DFT results

Q: What does DFT (r2SCAN) give for trigonal PdTiGe [P31m]?
A: The a-axis lattice constant is 6.596 Å and the unit-cell parameter c is 3.721 Å.

Q: What does DFT (r2SCAN) give for monoclinic Nb$_{2}$Zr$_{3}$CN$_{4}$ [Cm]?
A: The a-axis lattice constant is 5.562 Å, the lattice constant b is 3.210 Å and the unit-cell parameter c is 13.18 Å.

Q: What does r²SCAN+D3(BJ) give for HfSn4S6Se4 [P3m1]?
A: The a-axis lattice constant is 3.712 Å and the unit-cell parameter c is 30.23 Å.

Task: estimate the DFT (r2SCAN) result for orthorhombic NbTi$_{5}$ [Amm2].
Answer: a-axis lattice constant 4.438 Å, lattice constant b 3.251 Å, unit-cell parameter c 14.48 Å, calculated density 5.281 g/cm³, average nearest-neighbor distance 2.800 Å and minimum nearest-neighbour distance 2.790 Å

Q: What does DFT (r2SCAN) give for an Au$_\text{Pt}$ center in L12 AgPt$_{3}$ (on 1 of 24 sublattice sites)?
A: The a-axis lattice constant is 3.974 Å, the average nearest-neighbor distance at the 12-coordinate dopant site is 2.829 Å and the per-atom volume change ΔV/V$_{0}$ is 0.468 %.

Q: What does DFT (r2SCAN) give for tetragonal Pd$_{5}$Ti$_{3}$ [P4/mmm]?
A: The a-axis lattice constant is 3.276 Å and the unit-cell parameter c is 11.45 Å.
Experiment gives it a = 3.263, c = 11.436 Å (tetragonal tP8).

Task: estimate the DFT-PBEsol result for a Li$_\text{Ni}$ center (site 3 of 3) in tetragonal Ni$_{6}$Fe [I4/mmm] (doped with 8.33% lithium).
Answer: a-axis lattice constant 2.457 Å, unit-cell parameter c 24.35 Å, average nearest-neighbor distance at the 12-coordinate dopant site 2.455 Å and per-atom volume change ΔV/V$_{0}$ 0.152 %

Task: estimate the r²SCAN+D3(BJ) result for a Te$_\text{Se}$ center (site 6 of 6) in trigonal AlGa$_{3}$Se$_{3}$S [P3m1] (on 1 of 18 sublattice sites).
Answer: a-axis lattice constant 3.721 Å, unit-cell parameter c 32.15 Å, average nearest-neighbor distance at the 3-coordinate dopant site 2.608 Å and per-atom volume change ΔV/V$_{0}$ 1.101 %

Task: estimate the DFT (r2SCAN) result for V13Cr3 [Amm2].
Answer: a-axis lattice constant 5.898 Å, lattice constant b 8.126 Å and unit-cell parameter c 8.575 Å

Q: What does DFT (r2SCAN) give for K2NiPbN6O12 [Fm-3]?
A: The a-axis lattice constant is 10.53 Å.
As measured, K2NiPbN6O12 (Fm-3) has a = 10.578 Å (diffraction).

Task: estimate the DFT (r2SCAN) result for a Si$_\text{Al}$ center (site 6 of 6) in trigonal Al$_{6}$As$_{5}$Sb [P3m1] (on 1 of 24 sublattice sites).
Answer: a-axis lattice constant 4.073 Å, unit-cell parameter c 19.90 Å, average nearest-neighbor distance at the 4-coordinate dopant site 2.431 Å and per-atom volume change ΔV/V$_{0}$ -0.402 %

Task: estimate the hybrid DFT (HSE06) result for a N$_\text{O}$ center in monoclinic AuO [P2$_{1}$/c] (on 1 of 16 sublattice sites).
Answer: a-axis lattice constant 5.891 Å, lattice constant b 3.884 Å, unit-cell parameter c 5.584 Å, average nearest-neighbor distance at the 3-coordinate dopant site 1.961 Å and per-atom volume change ΔV/V$_{0}$ 0.667 %